| Compound | Symmetry | measured | Method | Result |
|---|---|---|---|---|
| rhombohedral Co2NiCu | No. 160 | - | MACE-MPA-0 (machine-learned potential) | elastic stiffness constant C44 73.40 GPa; Poisson's ratio from the Hill-averaged bulk and shear moduli 0.291; longitudinal wave speed c_L in a polycrystal 5.763 km s⁻¹; polycrystalline transverse sound velocity 3.128 km s⁻¹; elastic-constant Debye temperature T_D 464.2 K |
| Cd5SeTe4 | I-4 | - | PET-OMat-S+D3(BJ) (machine-learned potential) | elastic stiffness constant C44 18.16 GPa |
| hexagonal WTaCo6 | No. 187 | - | MACE-MPA-0 (machine-learned potential) | elastic stiffness constant C44 90.22 GPa |
| tetragonal ZnPb2 | No. 140 | - | PET-OMAD-S (machine-learned potential) | elastic stiffness constant C44 15.77 GPa |
| tetragonal CoCuAg2 | No. 123 | - | EAM (force field) | elastic stiffness constant C44 65.21 GPa |
| hexagonal Ru6GaSn | No. 187 | - | SevenNet-l3i5 (machine-learned potential) | elastic stiffness constant C44 10.97 GPa |
| trigonal In3Ga2AlP6 | No. 156 | - | PET-OMat-S+D3(BJ) (machine-learned potential) | elastic stiffness constant C44 30.70 GPa; Poisson's ratio from the Hill-averaged bulk and shear moduli 0.282; Vickers hardness (empirical model) 5.529 GPa; longitudinal wave speed c_L in a polycrystal 5.346 km s⁻¹; polycrystalline transverse sound velocity 2.944 km s⁻¹; elastic-constant Debye temperature T_D 344.4 K |
| tetragonal Mn2CoFe | No. 123 | - | MEAM (force field) | elastic stiffness constant C44 97.06 GPa; Poisson's ratio from the Hill-averaged bulk and shear moduli 0.355 |
| wurtzite GaAs | P63mc | GaAs (F-43m): Poisson's ratio 0.244 (isotropic average of measured elastic constants), longitudinal speed of sound 5.24 km/s, transverse speed of sound 3.35 km/s (300 K); GaAs (sphalerite, F-43m): Knoop hardness 7.5 GPa (single crystal, 25 g load, varies with orientation); GaAs (zinc blende, F-43m): Debye temperature 360 K (calorimetric) | PET-MAD-S 1.6 (machine-learned potential) | elastic stiffness constant C44 33.18 GPa; Poisson's ratio from the Hill-averaged bulk and shear moduli 0.238; Vickers hardness (empirical model) 6.085 GPa; longitudinal wave speed c_L in a polycrystal 4.723 km s⁻¹; polycrystalline transverse sound velocity 2.768 km s⁻¹; elastic-constant Debye temperature T_D 322.1 K |
| tetragonal NbP | No. 109 | C44 109 GPa (tetragonal non-centrosymmetric, single crystal, 77 K, ultrasound pulse-echo) | r2SCAN | elastic stiffness constant C44 107.1 GPa; Poisson's ratio from the Hill-averaged bulk and shear moduli 0.258; longitudinal wave speed c_L in a polycrystal 7.317 km s⁻¹; polycrystalline transverse sound velocity 4.179 km s⁻¹; elastic-constant Debye temperature T_D 549.4 K |
| trigonal ordered In0.5Ga0.5N | No. 156 | - | BLYP | elastic stiffness constant C44 61.16 GPa |
| tetragonal HoIr2Sn2 | No. 139 | - | MACE-MPA-0 (machine-learned potential) | elastic stiffness constant C44 37.90 GPa |
| trigonal CoAgAl2 | No. 156 | - | MACE-MPA-0 (machine-learned potential) | elastic stiffness constant C44 31.67 GPa |
| fcc Ir | - | C44 256 GPa (single crystal, 300 K), Poisson's ratio 0.26 (fcc, 293 K), longitudinal speed of sound 5.444 km/s (298 K, quasi-isotropic), transverse speed of sound 3050 m/s (fcc), Debye temperature 425 K (A1) | r2SCAN | elastic stiffness constant C44 277.5 GPa; Poisson's ratio from the Hill-averaged bulk and shear moduli 0.238; longitudinal wave speed c_L in a polycrystal 5.574 km s⁻¹; polycrystalline transverse sound velocity 3.267 km s⁻¹; elastic-constant Debye temperature T_D 445.2 K |
| trigonal RuCoPtSi6 | No. 156 | - | PET-OMat-S (machine-learned potential) | elastic stiffness constant C44 49.59 GPa; Poisson's ratio from the Hill-averaged bulk and shear moduli 0.384; longitudinal wave speed c_L in a polycrystal 5.651 km s⁻¹; polycrystalline transverse sound velocity 2.452 km s⁻¹; elastic-constant Debye temperature T_D 336.1 K |
| RhCuAl | P3m1 | - | PET-OMat-S (machine-learned potential) | elastic stiffness constant C44 50.30 GPa; Poisson's ratio from the Hill-averaged bulk and shear moduli 0.322; longitudinal wave speed c_L in a polycrystal 5.388 km s⁻¹; polycrystalline transverse sound velocity 2.760 km s⁻¹; elastic-constant Debye temperature T_D 384.5 K |